| compound | symmetry | functional | remark | maximum zone-center phonon frequency (no LO-TO splitting) [cm⁻¹] | experiment |
|---|---|---|---|---|---|
| Ga$_{2}$SeS | #160 | DFT-LDA | without LO-TO splitting | 340 | GaSe0.5S0.5 (alloy, layered hexagonal, P63/mmc): highest zone-centre phonon = 340 cm⁻¹ (Raman spectroscopy) |
| wurtzite GaAs | - | PET-OMat-S+D3(BJ) (machine-learned potential) | without LO-TO splitting | 263 | GaAs (P63mc): highest zone-centre phonon = 267 cm⁻¹ (nanostructure, Raman scattering at room temperature) |
| ScIn2GaO6 | R3 | DFT (PBE) | without LO-TO splitting | 609 | - |
| NiFe | #221 | SevenNet-0 (machine-learned potential) | without LO-TO splitting | 275 | - |